formula & symmetry & case & lab value & method & remark & result \\
\hline
B4 MgSe & - & +1.5% (11-20) biaxial strain & - & BEEF-vdW & - & volume 27.6 Å3/atom \\
Cs2P2SO5 & Imm2, No. 44 & - & - & DFT-r2SCAN & - & calculated minimum direct energy gap 4.746 eV \\
TaMoN & P4/nmm, No. 129 & - & - & DFT-r2SCAN & - & formation energy -0.88 eV per atom \\
PbSn2ZnS4 & Cm, No. 8 & - & - & HSEsol & without LO-TO splitting & ω_max(Γ) 327 1/cm \\
RbCs2Bi & Fm-3m, No. 225 & - & - & DFT (LDA) & - & lowest optical phonon frequency at Γ (imaginary shown as negative) 29.98 1/cm \\
stannite-type CuMn2InSe4 & I-42m & - & - & r2SCAN+rVV10 & - & total magnetic moment per atom 0.00 μB per atom \\
rock-salt YAs & Fm-3m, No. 225 & - & volume = 24.21 Å³/atom (diffraction) & optB86b-vdW & - & volume 24.2 Å3/atom \\
CuF3 & C2/m & -2.4% biaxial strain in the (001) plane, other dimensions held & - & PBEsol+D3(BJ) & - & total magnetic moment per atom 0.50 μB per atom \\
RbAgC2 & P4/mmm, No. 123 & - & - & DFT-HSE06 & - & volume 27.6 Å3/atom \\
Hf2MnRh & P4/mmm, No. 123 & - & - & DFT-r2SCAN & - & density of states within about 0.2 eV of the Fermi energy 0.257 states/eV per atom; mean Fermi speed 4.405 10⁵ m/s \\
Ti3SnO8 & C222, No. 21 & - & - & DFT-PBEsol & - & S-wave velocity of the polycrystalline material 3.315 km/s; Debye temperature from elastic constants 485.9 K \\
BiRhI6 & C2, No. 5 & - & - & rVV10 & - & formation energy -0.71 eV per atom \\
Pb4ZnS5 & I4, No. 79 & - & - & DFT-PBEsol & - & m_e* 0.24 m₀ \\
AgCaAsS4 & I-4, No. 82 & - & - & BEEF-vdW & - & lowest optical phonon frequency at Γ (imaginary shown as negative) 46.87 1/cm \\
KSbS2 & P-3m1, No. 164 & - & - & DFT-r2SCAN & without LO-TO splitting & ω_max(Γ) 255 1/cm \\
In6As5N & P31m, No. 157 & +1% (10-10) biaxial strain, out-of-plane dimension fixed & - & r2SCAN+D4 & - & strain-induced change in total energy 2.423 meV atom⁻¹; average in-plane stress (σ_xx + σ_yy)/2 (tensile > 0) 1.507 GPa \\
MgZn3F8 & Immm, No. 71 & - & - & DFT-r2SCAN & - & volume 11.4 Å3/atom \\
cinnabar (HgS) & - & +0.75% shear, axes [0001] and [1-100] & unstrained HgS (P3121): band gap = 2.0 eV (red form) & DFT (LDA) & - & calculated bandgap 0.60 eV \\
TiZrAg & I4mm, No. 107 & - & - & PET-OMat-S (machine-learned potential) & - & c44 57.19 GPa; ν (Hill average) 0.326; longitudinal sound velocity v_l (polycrystalline) 4.636 km/s; S-wave velocity of the polycrystalline material 2.354 km/s; Debye temperature from elastic constants 292.3 K \\
Nb3Te2 & I4/mmm, No. 139 & +1% (001) biaxial strain & - & HSE06+D3(BJ) & - & density of states within about 0.2 eV of the Fermi energy 0.412 states/eV per atom; strain-induced change in total energy 4.364 meV atom⁻¹; average in-plane stress (σ_xx + σ_yy)/2 (tensile > 0) 3.407 GPa \\
trigonal Se & P3121, No. 152 & - & a = 4.366, c = 4.959 Å (hexagonal (hP3)), density = 4.8 g/cm³ (grey, 298 K) & HSE06+D3 & - & lattice constant a 4.568 Å; unit-cell parameter c 4.898 Å; ρ_calc 4.444 g cm⁻³; ⟨d_NN⟩ 2.349 Å; shortest bond length from Se to its first coordination sphere 2.349 Å; longest Se bond length in the first coordination shell 2.349 Å \\
Si & P21/m, No. 11 & P = 8 GPa & - & DFT-r2SCAN & - & longest Si bond length in the first coordination shell 2.337 Å; volumetric change -7.495 % \\
ScPt2Zn & I4/mmm, No. 139 & uniaxial [100] strain of -1.5% & - & SCAN+rVV10 & - & volume 15.1 Å3/atom \\
Hf2PdAg & Fm-3m, No. 225 & - & - & MACE-MPA-0 (machine-learned potential) & - & bulk modulus B_0 121 GPa \\
Cs2SrMnI6 & Fm-3m, No. 225 & - & - & TASK & - & direction-averaged hole mass m_h (harmonic mean) 0.793 m₀; maximum local spin moment 4.538 μB \\
Zr4SnC2As & P-6m2, No. 187 & - & - & DFT-HSE06 & - & calculated bandgap 0.00 eV \\
TaTe & P-6m2, No. 187 & - & - & DFT-r2SCAN & - & volume 21.4 Å3/atom \\
Ta2IrPtCu2Al2 & P-4m2, No. 115 & in the unit cell of Zr2IrPtCu2Al2 & - & DFT-HSE06 & - & calculated bandgap 0.00 eV \\
CsRbV2As4 & F-43m, No. 216 & - & - & DFT-PBEsol & - & formation energy -0.18 eV per atom \\
Ga5PN2Sb2 & R3m, No. 160 & - & - & DFT-r2SCAN & - & density of states within about 0.2 eV of the Fermi energy 0.192 states/eV per atom \\
KSrP & R-3m & - & - & PET-OMat-S (machine-learned potential) & - & volume 34.7 Å3/atom \\
In2Ga3As3Sb2 & R3m, No. 160 & - & - & DFT-r2SCAN & - & volume 27.5 Å3/atom \\